Computed values

According to r2SCAN, LiNiO2 [C2/c] has a highest spin magnetic moment among all atomic sites of 0.848 Bohr magnetons. At the WC level, rhombohedral Co$_2$CrGaO$_6$ [#146] (+1.6% isotropic strain within the (0001) plane) shows a highest spin magnetic moment among all atomic sites of 2.471 Bohr magnetons. At the optPBE-vdW level, rhombohedral NiAg$_2$Cu$_4$ [#160] (remark: doubtful) shows a highest spin magnetic moment among all atomic sites of 0.000 Bohr magnetons. At the r2SCAN+D3(BJ)-ATM level, C10H2CuF12O4 [P-1] (at 1 GPa) shows a highest spin magnetic moment among all atomic sites of 0.661 Bohr magnetons. At the PBEsol level, tetragonal ZnMnAsO [#129] (up-up-down-down antiferromagnetic order) shows a highest spin magnetic moment among all atomic sites of 3.726 Bohr magnetons, a relative total energy (ferromagnetic start = 0) of 0.307 meV per Mn atom and an average DOS within approximately ±0.4 eV of the Fermi level of 0.486 states/eV per atom. According to HISS, trigonal Ti$_4$TaCrC$_4$ [#156] (remark: doubtful) has a highest spin magnetic moment among all atomic sites of 2.755 Bohr magnetons. At the MS-B86bl level, trigonal NiPt$_4$Ag$_3$ [#156] (remark: doubtful) shows a highest spin magnetic moment among all atomic sites of 0.986 Bohr magnetons. At the sX-LDA level, rhombohedral CrSb$_2$Se$_6$ [#146] shows a highest spin magnetic moment among all atomic sites of 3.585 Bohr magnetons. According to HSE06, trigonal Tl$_2$LiMnH$_6$ [#164] has a highest spin magnetic moment among all atomic sites of 1.740 Bohr magnetons. At the BEEF-vdW level, rhombohedral CaBi$_3$Fe$_3$TiO$_{12}$ [#146] shows a highest spin magnetic moment among all atomic sites of 3.977 Bohr magnetons. According to HSEsol, monoclinic MnSnS$_3$ [#11] (moments aligned ferromagnetically) has a highest spin magnetic moment among all atomic sites of 4.317 Bohr magnetons. At the PBEsol level, L12-ordered CoPt$_3$ (+1.5% [110] uniaxial strain) shows a highest spin magnetic moment among all atomic sites of 1.917 Bohr magnetons and a uniaxial stress (+ tensile, − compressive) of 4.068 GPa. Measurements on unstrained CoPt3 (Pm-3m) find an ordered moment of 1.64 μB (for Co, polarized neutron diffraction). According to r2SCAN+rVV10, MnC18N5H16O4 [P-1] (+3% uniaxial strain along [001]) has a highest spin magnetic moment among all atomic sites of 3.356 Bohr magnetons. At the HSE06 level, trigonal V$_2$MoSe$_2$Te$_4$ [#156] shows a highest spin magnetic moment among all atomic sites of 1.388 Bohr magnetons. According to TPSSh, monoclinic CrTeBr [#12] has a highest spin magnetic moment among all atomic sites of 3.277 Bohr magnetons. At the HSEsol level, tetragonal CrHfF$_6$ [#139] (AFM, alternating (001) planes) shows a highest spin magnetic moment among all atomic sites of 3.757 Bohr magnetons.